{"compound": "Zn4S3Se", "space_group": "P3m1", "system": "at 1.5 GPa", "method": "PBEsol", "change in volume [%]": -1.910}
{"compound": "Zn2STe", "space_group": "P-4m2", "system": "-2% biaxial strain in the (001) plane", "method": "PBE", "remark": "doubtful", "mean electronic relative permittivity": 7.726}
{"compound": "ScAlN2", "space_group": "P4/mmm", "system": "+2% uniaxial strain along [100]", "method": "RPBE", "remark": "without LO-TO splitting", "top optical phonon [cm-1]": 611}
{"compound": "TaCu", "space_group": "R-3m", "method": "MACE-MPA-0 (machine-learned potential)", "energy of formation [eV/atom]": 0.25}
{"compound": "orthorhombic Zn2SSe", "space_group": "Ima2, No. 46", "method": "AM05", "volume [Å³/atom]": 20.9}
{"compound": "antifluorite lithium selenide", "space_group": "Fm-3m, No. 225", "method": "PBE", "lattice constant a [Å]": 6.010, "density [g/cm³]": 2.841, "mean distance to the nearest neighbour [Å]": 2.602, "experiment": "a = 6.002 Å (antifluorite), density 2.91 g/cm³"}
{"compound": "rhombohedral HfZr4S10", "space_group": "R-3m, No. 166", "method": "r²SCAN", "volume [Å³/atom]": 19.6}
{"compound": "rhombohedral TaV2MoSe6", "space_group": "R3, No. 146", "method": "PBEsol", "remark": "doubtful: the smearing may have much effect on the result", "net moment [μB/atom]": 0.27}
{"compound": "monoclinic HgPSe3", "space_group": "C2/m, No. 12", "system": "+1% equibiaxial strain in (001)", "method": "PBE+D3(BJ)", "longest distance from Se to its first shell of neighbours [Å]": 2.216, "strain normal to the (001) plane [%]": -0.645}
{"compound": "trigonal Ge5S4Se6", "space_group": "P-3m1, No. 164", "method": "vdW-DF-C09", "density of states within about 0.4 eV of the Fermi level [states/eV per atom]": 0.255}
{"compound": "YInGa2O6", "space_group": "R3", "method": "MACE-MPA-0 (machine-learned potential)", "volume [Å³/atom]": 12.0}
{"compound": "H2CdSiO4", "space_group": "Pm", "method": "r²SCAN", "calculated smallest direct gap [eV]": 3.242}
{"compound": "W2SSe3", "space_group": "P-6m2", "system": "P-6m2 order with 20% unlike pairs", "method": "PBE+D3(BJ)", "volume [Å³/atom]": 19.2}
{"compound": "Ti2PdNiSi4", "space_group": "Pm", "method": "AM05", "density of states within about 0.2 eV of the Fermi level [states/eV per atom]": 0.455}
{"compound": "hexagonal Ca2AsBr", "space_group": "P-6m2, No. 187", "method": "PBEsol", "remark": "without LO-TO splitting", "top optical phonon [cm-1]": 212}
{"compound": "trigonal Mg3ZrSn2O9", "space_group": "P-3m1, No. 164", "method": "SevenNet-l3i5 (machine-learned potential)", "lowest optical phonon at the zone centre (negative if imaginary) [cm⁻¹]": -240.9}
{"compound": "monoclinic Cd3ZnS2Se2", "space_group": "Pm, No. 6", "system": "+2.4% equibiaxial strain in (001)", "method": "HSE06@PBE", "calculated smallest direct gap [eV]": 1.645}
{"compound": "tetragonal yttrium oxychloride", "space_group": "P4/nmm, No. 129", "system": "at the lattice parameters of CeOCl", "method": "PBE", "mean distance to the nearest neighbour [Å]": 2.607, "mean distance from the Y site to its 4 nearest neighbours [Å]": 2.296}
{"compound": "MnBr2", "system": "sheet, +0.5% biaxial strain in its plane", "method": "r2SCAN0", "largest spin moment on one atom [μB]": 4.620}
{"compound": "HfTiSiGeO8", "space_group": "I-4m2", "method": "MACE-MPA-0 (machine-learned potential)", "remark": "without LO-TO splitting", "top optical phonon [cm-1]": 984}
{"compound": "orthorhombic Pb2TiSnO6", "space_group": "Pmm2, No. 25", "method": "PBEsol", "lowest optical phonon at the zone centre (negative if imaginary) [cm⁻¹]": -35.00, "mean electronic relative permittivity": 6.479}
{"compound": "tetragonal TiVC2", "space_group": "P4/mmm, No. 123", "method": "PBE", "lattice constant a [Å]": 3.004, "lattice constant c [Å]": 4.223, "density [g/cm³]": 5.352, "mean distance to the nearest neighbour [Å]": 2.111}
{"compound": "tetragonal La3FeAl2O9", "space_group": "P4/mmm, No. 123", "system": "under uniaxial strain of +1.5% in the [001] direction", "method": "PBE", "density of states within about 0.4 eV of the Fermi level [states/eV per atom]": 0.186, "energy relative to the unstrained cell [meV/atom]": 1.820, "uniaxial stress, positive in tension [GPa]": 3.686}
{"compound": "Cu2AlSb", "space_group": "Pmn21", "system": "+3% uniaxial strain along [001]", "method": "PBE", "volume [Å³/atom]": 17.0}
{"compound": "trigonal Al2AsP", "space_group": "P3m1, No. 156", "system": "ordered P3m1 structure with 33% unlike-atom pairs", "method": "LDA", "volume [Å³/atom]": 21.3}
{"compound": "cinnabar-type cadmium telluride", "system": "-3% equibiaxial strain in (10-10)", "method": "bond-order (force field)", "energy relative to the unstrained cell [meV/atom]": 12.06, "mean in-plane stress, positive in tension [GPa]": -2.185}
{"compound": "hexagonal TaSTe", "space_group": "P-6m2, No. 187", "method": "PBE+D3(BJ)", "density [g/cm³]": 8.772, "mean distance to the nearest neighbour [Å]": 2.641, "lattice constant a [Å]": 3.373, "lattice constant c [Å]": 13.09, "mean distance from the Ta site to its 6 nearest neighbours [Å]": 2.641}
{"compound": "monoclinic PdPt3SiGe3", "space_group": "Pm, No. 6", "method": "PBE", "energy of formation [eV/atom]": -0.49}
{"compound": "MgCu2 Laves phase", "method": "PET-MAD-S 1.6 (machine-learned potential)", "volume [Å³/atom]": 14.0, "experiment": "volume 14.42 Å³/atom (diffraction)"}
{"compound": "tetragonal Ga3As2Sb", "space_group": "I-4m2, No. 119", "method": "PET-MAD-S 1.6 (machine-learned potential)", "volume [Å³/atom]": 24.8}
{"compound": "Fe3TeO6", "space_group": "R3", "system": "-0.75% uniaxial strain along [0001]", "method": "PBE", "net moment [μB/atom]": 0.42}
{"compound": "monoclinic Ni4Si3Ge", "space_group": "Pm, No. 6", "method": "PBE", "lattice constant a [Å]": 5.250, "lattice constant b [Å]": 3.375, "lattice constant c [Å]": 5.692, "density [g/cm³]": 6.449, "mean distance to the nearest neighbour [Å]": 2.304, "β of the conventional cell [°]": 90.05}